Simulation summary

Task: estimate the PBE0@PBE result for orthorhombic barium hydride.
Answer: theoretical band gap Eg 4.37 eV

Q: What does DFT (PBEsol) give for Hf4CrN5 in I4/m, No. 87 (under biaxial strain of -1% in the (001) plane)?
A: The volume is 10.7 A^3/atom.

When TaS2 (P63/mmc) is measured, the volume is 19.18 Å³/atom (diffraction).
Q: What does PBE+rVV10L give for 2H-TaS2 in P63/mmc?
A: The volume is 19.9 A^3/atom.

Q: What does optB88-vdW give for SnCdO2 in P4mm, No. 99 (remark: doubtful: it relaxed to a cell whose proportions differ from the given one's by over 8%)?
A: The volume is 17.2 A^3/atom.

Q: What does DFT (PBE) give for RbK2Mn2F7 in I4/mmm, No. 139 (under biaxial strain of +1.5% in the (001) plane) (remark: not the ground state)?
A: The magnetic moment is 0.83 μ_B/atom.

Task: estimate the HSE06@PBE result for Ga2AlPAs2 in P3m1, No. 156 (under biaxial strain of -1% in the (0001) plane).
Answer: theoretical band gap Eg 1.65 eV

Task: estimate the HSE06@PBE result for PbCaHf2O6 in P4/mmm, No. 123 (at 1.5 GPa).
Answer: theoretical lowest direct bandgap 4.635 eV

Q: What does DFT (PBE) give for TaVN2 in P-6m2, No. 187?
A: The lattice constant a is 2.869 Å, the c is 5.545 Å, the density ρ is 10.92 g cm⁻³ and the mean distance to the closest neighbouring atom is 2.136 Å.

Q: What does PBE+U give for Tl2Cr3VO8 in R-3m, No. 166?
A: The magnetic moment is 0.86 μ_B/atom.

In the lab, InN (F-43m) shows a highest zone-centre phonon of 457 cm⁻¹ (film, Raman scattering).
Task: estimate the DFT (PBEsol) result for wurtzite indium(III) nitride in P6_3mc, No. 186 (remark: without LO-TO splitting).
Answer: highest phonon wavenumber at q = 0 (without LO–TO splitting) 560 cm-1

Q: What does DFT (PBE) give for cubic aluminum nitride in F-43m, No. 216?
A: The energy difference ΔE with respect to the P63/mmc phase is -93.90 meV per atom.

Q: What does HSE06 hybrid DFT give for BaAl2HfO6 in P4/mmm?
A: The theoretical lowest direct bandgap is 4.078 eV.

Q: What does DFT (PBEsol) give for TiNbMo2 in Imm2, No. 44 (-1.6% [100] uniaxial strain)?
A: The volume is 15.8 A^3/atom.

Q: What does revPBE give for InGaAlN3 in Imm2, No. 44?
A: The harmonic mean of the directional hole effective masses is 0.559 m₀.

Q: What does PET-OMAD-S (machine-learned potential) give for Ge3P4 in Fd-3m, No. 227?
A: The formation enthalpy is 0.20 eV/atom.

Q: What does DFT (PBEsol) give for Sc2GaAl3N6 in Cm (+0.5% uniaxial strain along [100])?
A: The largest Sc–ligand distance in the first coordination shell is 2.249 Å and the mean strain normal to the load axis is -0.126 %.

Task: estimate the DFT (PBE) result for CuMn2BiTe4 in Cm, No. 8 ((010) biaxial strain, ε∥ = +4.5%, ε⊥ = 0).
Answer: maximum site-projected spin moment 4.220 μ_B and mean biaxial stress (tension positive) 3.196 GPa

Q: What does PBE+D3 give for Zn2SSe in R3m, No. 160?
A: The volume is 21.1 A^3/atom.

Q: What does revPBE give for YSeH in P-6m2?
A: The volume is 16.9 A^3/atom.

Task: estimate the MACE-MPA-0 (machine-learned potential) result for CrTiZrN3 in P3m1, No. 156 (remark: without LO-TO splitting).
Answer: highest phonon wavenumber at q = 0 (without LO–TO splitting) 483 cm-1

Q: What does r²SCAN+SOC give for LaIrGe in I4_1md, No. 109?
A: The formation enthalpy is -0.93 eV/atom.

Task: estimate the MACE-MPA-0 (machine-learned potential) result for Al3Ge in P6_3/mmc, No. 194.
Answer: volume 17.0 A^3/atom

Task: estimate the PET-OMat-S (machine-learned potential) result for CoAuCu2Sn4 in P3m1.
Answer: volume 19.7 A^3/atom

Q: What does DFT (PBEsol) give for Hg2SSe in P63mc?
A: The min. optical phonon freq. at Γ (imag. as negative) is 18.49 cm-1.